{"compound": "La2NiSb", "space_group": "Pnma", "method": "r2SCAN", "volume [Å³/atom]": 27.9}
{"compound": "CoOs3Ga", "space_group": "Cm", "method": "PBEsol", "volume [Å³/atom]": 13.2}
{"compound": "PtPb2", "space_group": "I4/mcm", "method": "r²SCAN+SOC", "volume [Å³/atom]": 23.7}
{"compound": "In2AlN3", "space_group": "P-3m1", "method": "PET-OMat-S (machine-learned potential)", "volume [Å³/atom]": 11.5}
{"compound": "monoclinic GaCuPt4", "space_group": "C2/m, monoclinic", "method": "r²SCAN+SOC", "volume [Å³/atom]": 14.4}
{"compound": "W2CoRh", "space_group": "P1", "method": "PBEsol", "volume [Å³/atom]": 13.6}
{"compound": "L-Ta3LiO8", "method": "SevenNet-0+D3(BJ) (machine-learned potential)", "volume [Å³/atom]": 11.5, "observed": "Ta3LiO8 (C2/c): volume = 11.41 Å³/atom (diffraction)"}
{"compound": "tetragonal LuLaO2Te", "space_group": "I4mm, tetragonal", "method": "TM", "volume [Å³/atom]": 19.9}
{"compound": "monoclinic Co8RhIrRu4", "space_group": "Pm, monoclinic", "method": "PBEsol", "volume [Å³/atom]": 11.9}
{"compound": "KNi2Se2", "space_group": "I4/mmm", "method": "SevenNet-0 (machine-learned potential)", "volume [Å³/atom]": 20.9, "observed": "volume = 20.49 Å³/atom (diffraction)"}
{"compound": "orthorhombic GaZn2Ti2Zr2Si", "space_group": "C222, orthorhombic", "method": "PBEsol", "volume [Å³/atom]": 16.2}
{"compound": "tetragonal Ga2ZnTi5", "space_group": "I4/mmm, tetragonal", "method": "MACE-MPA-0 (machine-learned potential)", "volume [Å³/atom]": 16.0}